Simulation summary

At the r²SCAN0 level, gallium monoarsenide in P4_2/mnm, #136 ((001) in-plane biaxial strain of +1.2%) shows a calculated bandgap energy of 2.14 eV. Measurements on unstrained GaAs (zincblende, F-43m) find a band gap of 1.42 eV (297 K, earlier measurement quoted from literature).
According to mBJ, Sr2Ag2PAs in Amm2, #38 has a calculated bandgap energy of 0.57 eV.
At the HSE12s level, La4PtIn3 in Pmm2, #25 (cell parameters taken from La4NiIn3) shows a calculated bandgap energy of 0.00 eV.
According to HSE06 hybrid DFT, AgScS2 in P-4m2 has a calculated bandgap energy of 2.81 eV.
According to AM05, CsNaCdO2 in C2/m, #12 has a calculated bandgap energy of 1.22 eV.
At the DFT (PBEsol) level, In2GaAl2N5 in I-4m2 shows a calculated bandgap energy of 1.01 eV.
According to r²SCANh, ordered PbSe0.75S0.25 in Cm, #8 has a calculated bandgap energy of 1.56 eV.
At the HSE06+D3 level, AuCOBr in Pmmn, #59 shows a calculated bandgap energy of 4.11 eV.
According to r2SCAN meta-GGA, AgCu2Sn2 in P-6m2 has a calculated bandgap energy of 0.00 eV.
According to DD-r²SCANH, Sr2MnSnO6 in I4/m, #87 ((001) in-plane biaxial strain of -1.2%) has a calculated bandgap energy of 2.54 eV.
At the RS-DDH level, caesium hexachloroantimonate in R-3, #148 ((0001) in-plane biaxial strain of +2.4%) shows a calculated bandgap energy of 4.87 eV.
At the revM06 level, CsPbBr3 in I4/mcm (+1.6% biaxial strain in the (110) plane) shows a calculated bandgap energy of 4.15 eV.